Simulation summary

With vdW-DF-cx, we obtain for a slab cut parallel to the (10-10) plane of AuGa (about 10 Å thick, with Si for the outermost Ga) an electron work function of 4.71 eV.
Calculations on a neutral Se vacancy (site 1 of 4) in In3GaTe2Se2 in P3m1 (48-atom cell, from the pure elements) with r²SCAN+D3(BJ) yield a defect formation energy of 2.86 eV.
Calculations on the cubic Al (001) surface in P4_132 (6.9 Å film) with DFT (PBEsol) yield a density of states within about 0.2 eV of the Fermi energy of 0.527 states/eV per atom.
With SevenNet-0 (machine-learned potential), we obtain for a neutral Ge vacancy in La2AlGe2 in P4/mbm (30-atom cell, from the pure elements) a defect formation energy of 1.50 eV.
Calculations on a neutral Ga-on-Bi antisite defect (GaBi) in rhombohedral BiGaSnTe in R3m (28-atom cell, from the pure elements) with rVV10 yield a defect formation energy of 0.48 eV.
With r2SCAN meta-GGA, we obtain for the (100) surface of Fe2RhAu in I4/mmm (5.7 Å film) a surface formation energy of 2.05 J m⁻².
Calculations on the tetragonal Ru2PtNiAl4 (110) surface in P4/mmm (10.6 Å film) with r2SCAN meta-GGA yield an electron work function of 4.91 eV.
With LC-ωPBE, we obtain for a neutral Cd vacancy (site 2 of 2) in Cd4HfSnO8 in P2/m (28-atom cell) (remark: doubtful) a computed largest eigenvalue gap in the neighborhood of the Fermi level of 4.683 eV.
Calculations on CuPt-ordered Ga2PAs in R3m with DFT-LDA yield a computed bandgap of 0.97 eV. In the lab, Ga2PAs (alloy, F-43m) shows a band gap of 2.0 eV (300 K).
With r2SCAN meta-GGA, we obtain for a substitutional Sn impurity at the Zr site (SnZr) (next to 2 N and 2 O) in monoclinic Zr8N3O2 in C2/m (1 in 16) a lattice constant a of 10.54 Å, a unit cell dimension b of 6.600 Å, a lattice parameter c of 5.619 Å, an average of the 4 shortest interatomic distances from the doping site of 2.593 Å and a volume change per atom of 1.244 %.
With HSE06 hybrid DFT, we obtain for monoclinic Mg6SSe5 in C2/m a lattice constant a of 6.629 Å, a unit cell dimension b of 11.48 Å, a lattice parameter c of 6.626 Å, a ρ_calc of 4.000 g cm⁻³, an average distance from each atom to its closest neighbor of 2.670 Å and a β (conventional cell) of 109.5 degrees.
Calculations on a substitutional In impurity at the Ag site (InAg) (10-fold site) in monoclinic Ag3Te2 in P2 (1 in 18) with r2SCAN meta-GGA yield a density of states within about 0.4 eV of the Fermi energy of 0.413 states/eV per atom.
With HSE06 hybrid DFT, we obtain for the monoclinic Mg5YAg6 (001) surface in P2/m (14.2 Å film) a density of states within about 0.2 eV of the Fermi energy of 0.354 states/eV per atom.
Calculations on monoclinic Zn5Cd3Hg2Se2Te8 in Pm with BEEF-vdW (remark: doubtful: it includes the strain energy of another functional's geometry) yield an excess enthalpy over a mechanical mixture of R3m Cd4HgSeTe4 and R3m Zn4HgSeTe4 of 4.166 meV/atom.
Calculations on a substitutional Cl impurity at the N site (ClN) in w-BN (4.17% Cl) with DD-r²SCANH (remark: doubtful: the cell's symmetry or starting geometry may have kept it from a lower structure) yield a computed largest eigenvalue gap in the neighborhood of the Fermi level of 4.708 eV, a computed energy gap between occupied and unoccupied states of 0.843 eV, a net magnetic moment of the simulation cell (spin only) of 2 μ_B and a largest local magnetic moment (spin contribution) of 0.163 μ_B. In experiments on undoped BN (hexagonal, P63/mmc), the band gap is 5.8 eV (298 K).
Calculations on an isolated sheet of rhombohedral SnHgSe2 in R3m (1 layer) with r²SCAN+D3(BJ) yield an energy of cleavage of 0.33 J m⁻².
With r2SCAN meta-GGA, we obtain for Ga substituting for B in TiCuB in Cmcm (1 in 10) a lattice constant a of 3.288 Å, a unit cell dimension b of 13.34 Å, a lattice parameter c of 3.067 Å, an average of the 2 shortest interatomic distances from the doping site of 2.024 Å and a volume change per atom of 3.875 %.
Calculations on a neutral Zn vacancy defect (VZn) in hexagonal CaZnSi in P6_3/mmc (54-atom cell) with HSE06 hybrid DFT yield a density of states within about 0.4 eV of the Fermi energy of 0.108 states/eV per atom.
With optB88-vdW, we obtain for a neutral Au vacancy defect (VAu) (site 3 of 5) in monoclinic Ca4Au5Si3 in Cm (36-atom cell) (remark: doubtful: the average over energy may be far from the value at the Fermi level itself, and can even change the other way) a density of states within about 0.4 eV of the Fermi energy of 0.343 states/eV per atom.
Calculations on Ru substituting for Fe in FeF3 in I41/amd (1 in 8) with WC (remark: doubtful: the moment doesn't fit the electron count, so bands are partly filled on this k-mesh) yield a net magnetic moment of the simulation cell (spin only) of 3.598 μ_B and a largest local magnetic moment (spin contribution) of 3.980 μ_B.
With DFT-LDA, we obtain for a neutral In-on-Ca antisite (14-fold site) in Ca5Cu2In in Fmmm (32-atom cell, from the pure elements) (remark: doubtful: it includes the strain energy of another functional's geometry) a defect formation energy of -0.28 eV.
Calculations on neutral H at an interstitial site (H_i) in tetragonal Pd12In3Sb in P4/mmm (32-atom cell, from the pure elements) with rev-vdW-DF2 (remark: doubtful: it includes the strain energy of another functional's geometry) yield a defect formation energy of -0.19 eV.
With PET-OMat-S (machine-learned potential), we obtain for tetragonal CoRu3Cu2Al6 in I4mm a bulk modulus B0 of 162 GPa.
Calculations on ZrNbFeCo3 in R3m with mBEEF (remark: doubtful) yield a net magnetic moment μ of 0.70 Bohr magnetons per atom.